SiN in Pnnm
functional: DFT (r2SCAN)
heat of formation: -1.0 eV atom⁻¹

TiO2(B) in No. 12
functional: hybrid DFT (HSE06)
calculated minimum vertical band gap: 4.583 eV
experiment: TiO2 (anatase, I41/amd): smallest direct gap = 3.5 eV

HfTiSe2Te2 in P-3m1, +1.5% uniaxial strain along [11-20], other dimensions held
functional: HSE06+D3(BJ)
N(E) within ~0.2 eV of EF: 0.284 states/eV per atom
E_strain: 1.963 meV per atom
applied uniaxial stress (σ > 0 for tension): 1.724 GPa

β-HgS in F-43m
functional: revPBE0
calculated minimum vertical band gap: 1.184 eV
experiment: HgS (F-43m): optical gap = 0.54 eV (film, absorption edge from transmission and reflection)

GaAl3P2As2 in No. 38, under 2 GPa pressure
functional: DFT (r2SCAN)
longest Ga–neighbour distance in the first coordination sphere: 2.424 Å
dilatation ΔV/V: -2.273 %

SrAg2PtGe in I4mm
functional: DFT-LDA
heat of formation: -0.4 eV atom⁻¹

CuIn3As2Se2 in No. 115
functional: DFT (PBEsol)
cell volume per atom: 26 Å³/atom

Mg4Sc4ZnCu in No. 65
functional: DFT (PBEsol)
remark: doubtful: it relaxed to a cell whose proportions differ from the given one's by over 8%
N(E) within ~0.4 eV of EF: 0.950 states/eV per atom
G_Hill: 27.83 GPa
Hill Young's modulus EH: 71.38 GPa
maximum zone-centre vibrational frequency of the computational cell: 251.4 1/cm
excess enthalpy over a mechanical mixture of I4/mmm Mg2Sc2Cu and I4/mmm Mg2Sc2Zn: 7.449 meV per atom
Poisson's ratio from the Hill-averaged bulk and shear moduli: 0.282